First-principles data

Calculations on RhIr₆Gd₄Ge₆ (space group Im3̄m) with PBE+U yield a net spin moment of 1.7 Bohr magnetons per atom.
Calculations on VSnGe₂ (space group P4̄m2) (at the lattice parameters of SnSiGe₂) with GGA-PBEsol yield a net spin moment of 0.2 Bohr magnetons per atom.
With rev-vdW-DF2, we obtain for VPt2Se6 (space group P-3m1) (on the lattice of VSn2Se6) a net spin moment of 0.1 Bohr magnetons per atom.
With GGA-PBE, we obtain for V₂NaO₅ (space group Pmmn) a net spin moment of 0.1 Bohr magnetons per atom.
With GGA-PBEsol, we obtain for olivine lithium manganese(II) phosphate (+3% uniaxial deformation along [001], cell otherwise fixed) (remark: not the ground state) a net spin moment of 0.7 Bohr magnetons per atom.
With GGA-PBEsol, we obtain for CoCuAl (space group P3m1) (remark: doubtful) a net spin moment of 0.3 Bohr magnetons per atom.
Calculations on SnSiMoO₆ (space group R3) with rev-vdW-DF2 yield a net spin moment of 0.2 Bohr magnetons per atom.
Calculations on Sc6Co7Al16 (space group Fm-3m) with GGA-PBE yield a net spin moment of 0.0 Bohr magnetons per atom.
With r2SCAN meta-GGA, we obtain for NiFe₅ (space group P6̄m2) (at the lattice parameters of Ru₅Ni) a net spin moment of 2.6 Bohr magnetons per atom.
With GGA-PBEsol, we obtain for RuMnO4 (space group Pmmm) (-3% biaxial strain in the (001) plane) a net spin moment of 0.0 Bohr magnetons per atom.
Calculations on a 2D sheet of NbCrS₄ (at the lattice parameters of CrNbSe₄) with HSE03 yield a net spin moment of 0.5 Bohr magnetons per atom.
With r2SCAN meta-GGA, we obtain for L10 iron platinum (space group P4/mmm) a net spin moment of 1.8 Bohr magnetons per atom. When FePt (P4/mmm) is measured, the net moment is 1.7 μB/atom.
With r2SCAN meta-GGA, we obtain for CrPS₃ (space group C2/m) a net spin moment of 0.6 Bohr magnetons per atom.
Calculations on L10 NiFe (space group P4/mmm) with PW91 yield a net spin moment of 1.6 Bohr magnetons per atom. In the lab, NiFe (alloy, Fm-3m) shows a saturation moment per atom of 1.64 μB (magnetic induction).
With revPBE, we obtain for Co₂Sc₂N₃Cl₃ (space group P6̄m2) (remark: not the ground state) a net spin moment of 0.4 Bohr magnetons per atom.
With GGA-PBE, we obtain for BiAlMn₂ (space group Pmn2₁) a net spin moment of 1.4 Bohr magnetons per atom.
Calculations on Fe4Co3Ni (space group P4/mmm) with LAK yield a net spin moment of 2.3 Bohr magnetons per atom.
Calculations on cubic calcium manganese oxide (at a pressure of 2.5 GPa) with GGA-PBEsol yield a net spin moment of 0.0 Bohr magnetons per atom.
Calculations on fcc Fe (space group Fm-3m) with GGA-PBE (remark: not the ground state) yield a net spin moment of 1.1 Bohr magnetons per atom. Experimentally, Fe (fcc, Fm-3m) has a saturation moment per atom of 2.5 μB (film, metastable fcc, epitaxial, high-spin, lattice constant 3.65 A).
Calculations on PtCoAl2 (space group P4/mmm) with LAK yield a net spin moment of 0.2 Bohr magnetons per atom.
With r2SCAN+rVV10, we obtain for CoPt (space group Pm-3m) a net spin moment of 1.2 Bohr magnetons per atom. Experiment gives CoPt (P4/mmm) a net moment of 1.2 μB/atom.
With GGA-PBE, we obtain for WVSb2 (space group P-6m2) a net spin moment of 0.1 Bohr magnetons per atom.
Calculations on cubic monostrontium ruthenate (space group Pm3̄m) with MS2 (remark: not the ground state) yield a net spin moment of 0.4 Bohr magnetons per atom. In the lab, SrRuO3 (GdFeO3-type orthorhombic perovskite, Pnma) shows a saturation moment per atom of 0.32 μB (approximate).
Calculations on Co₅LaCa₄ (space group P2₁/m) with GGA-PBE yield a net spin moment of 0.4 Bohr magnetons per atom.